Calculated properties

Task: estimate the GGA-PBEsol result for Ag₂NaInI₄ (P2/m, #10).
Answer: electron effective mass m* 0.29 m_0

Task: estimate the r²SCAN result for Ag₂TiSe₃ (Imm2, #44).
Answer: electron effective mass m* 1.24 m_0

Task: estimate the PET-OMat-S (machine-learned potential) result for RhSb (P2₁3, #198).
Answer: atomic volume 19 Å^3/atom
Measurements on RhSb (Pnma) find a volume of 18.26 Å³/atom (diffraction).

Task: estimate the r²SCAN result for ZnTa2O6 (P42/mnm).
Answer: computed lowest direct bandgap 3.452 eV
In experiments on ZnTa2O6 (Pbcn), the band gap is 4.36 eV.